Within DFT-r2SCAN, V2Si5C7 (space group R3m) is found to have an average DOS within approximately ±0.4 eV of the Fermi level of 0.252 states/eV per atom, an electron spin polarization in an energy window around E_F of 42.22 % and a largest single-site spin moment (m_max) of 0.957 μ_B.
SbTeSe₃ (space group No. 11) (at 6 GPa) was studied in DFT-r2SCAN, where its R(589 nm) equals 53.82 %, its n at 589 nm equals 4.628, its imaginary refractive index (589 nm) equals 2.900, its n at 193 nm equals 0.979 and its imaginary refractive index (193 nm) equals 1.863.
Zn2Mg3S4Se (space group R3m) was studied in mBJ, where its m_e* equals 0.31 m₀.
NaSrPbNbO₆ (space group No. 216) was studied in mBJ, where its m_e* equals 0.30 m₀.
La₄InGaN₂ (space group No. 187) (on the lattice of Sc4InGaN2) was studied in DFT-PBEsol, where its average DOS within approximately ±0.2 eV of the Fermi level equals 0.742 states/eV per atom, its Voigt–Reuss–Hill shear modulus equals 17.56 GPa, its polycrystalline Young's modulus (Hill) equals 51.19 GPa, its elastic stiffness constant C11 equals 203.7 GPa, its elastic stiffness constant C12 equals 188.6 GPa and its elastic stiffness constant C13 equals 238.7 GPa.
Within OFR2, TiFe4In (space group F-43m) (+2.4% biaxial strain in the (111) plane) (remark: doubtful) is found to have a total magnetic moment per atom of 1.1 μ_B/atom.
Within SCAN, Zr₄MnPdP₂ (space group No. 6) (remark: doubtful: it includes the strain energy of another functional's geometry) is found to have a formation energy of -1.0 eV atom⁻¹.
Within MACE-MPA-0 (machine-learned potential), TaNbAgCo₃ (space group No. 160) is found to have a volume per atom of 14 Å³ per atom.
CuAu-ordered InGaP2 (space group P-4m2) was studied in GW (G₀W₀@PBEsol), where its theoretical direct band gap equals 1.597 eV. Experimentally, InGaP2 (alloy, F-43m) has a band gap of 1.9 eV (295 K).
Within PET-OMAD-S (machine-learned potential), La₃Y₃Pd₈ (space group No. 146) is found to have a volume per atom of 21 Å³ per atom.
TiRhP (space group No. 62) (on the lattice of ZrRhP) was studied in OFR2, where its average DOS within approximately ±0.4 eV of the Fermi level equals 0.476 states/eV per atom.
Rh₃Ni₃Cu₂Al₈ (space group No. 123) was studied in DFT-HSE06, where its lowest optical phonon frequency at Γ (imaginary shown as negative) equals 95.91 1/cm.
Within DFT-r2SCAN, Zr5In3 (space group Cmmm) is found to have a theoretical bandgap energy of 0.0 eV.
Within DFT-PBEsol, ZrRuCoGe (space group No. 216) is found to have a total magnetic moment per atom of 0.2 μ_B/atom.
TaWAl₁₀ (space group No. 149) was studied in EAM (force field), where its volume per atom equals 17 Å³ per atom.
Within DFT-PBEsol, Co2Al3 (space group I4/mmm) is found to have a total magnetic moment per atom of 0.2 μ_B/atom.
Within optPBE-vdW, BaPdRhGe₂ (space group No. 22) (at 0.5 GPa) is found to have an average DOS within approximately ±0.4 eV of the Fermi level of 0.567 states/eV per atom.
Mg₃Se₂Te (space group No. 156) was studied in DFT-r2SCAN, where its directionally averaged hole effective mass (harmonic mean) equals 0.518 m₀.
Y₆ScGaN₈ (space group No. 10) was studied in DFT-PBEsol, where its median optical transition energy equals 3.554 eV.
Within evGW0@r2SCAN, MgZn3STe3 (space group Amm2) (+2% uniaxial strain along [100]) is found to have a theoretical bandgap energy of 1.8 eV.
Within optPBE-vdW, Ga2Al4N5As (space group P3m1) is found to have an average DOS within approximately ±0.4 eV of the Fermi level of 0.168 states/eV per atom.
Within optB88-vdW, KNbSe2 (space group P63/mmc) is found to have a volume per atom of 23 Å³ per atom. In the lab, it shows a volume of 22.34 Å³/atom (diffraction).
Within DFT-HSE06, Pd₇Sn₃ (space group No. 12) (+1% biaxial strain in the (001) plane) is found to have a theoretical bandgap energy of 0.0 eV.
TaGe₂ (space group No. 62) was studied in DFT-PBEsol, where its volume per atom equals 17 Å³ per atom. Measurements on TaGe2 (P6222) find a volume of 15.79 Å³/atom (diffraction).
Within GW (G₀W₀@r2SCAN), C₄H₅NO₃ (space group No. 19) is found to have a theoretical direct band gap of 7.556 eV.
TiNbV₂N₄ (space group No. 123) was studied in PET-OMat-S (machine-learned potential), where its formation energy equals -1.2 eV atom⁻¹.
Within HSE03, Hf₂Zr₂Pt₃Au (space group No. 42) is found to have an average DOS within approximately ±0.4 eV of the Fermi level of 0.746 states/eV per atom.
WCo₄Rh₄ (space group No. 8) (-1% biaxial strain in the (100) plane) was studied in SevenNet-0 (machine-learned potential), where its average in-plane stress (tensile positive) equals -3.976 GPa.
Within DFT-r2SCAN, MgLa₂Cu₃Al₄ (space group No. 115) is found to have a volumetric mass density of 5.020 g/cm^3, an average nearest-neighbour interatomic distance of 2.675 angstrom, a unit-cell parameter a of 4.307 angstrom, a c of 10.71 angstrom and a mean radius of the first coordination shell around the copper site of 2.555 angstrom.
C6H16I2N2Pd (space group C2/c) was studied in r2SCAN+rVV10, where its theoretical direct band gap equals 1.908 eV.
Within PBEsol+SOC, ReFe2Si (space group Fm-3m) is found to have a total magnetic moment per atom of 0.6 μ_B/atom.
Within DFT-PBEsol, Mn4Fe2GeSi (space group P-4m2) (-3.6% biaxial strain in the (001) plane) (remark: doubtful) is found to have a theoretical bandgap energy of 0.0 eV.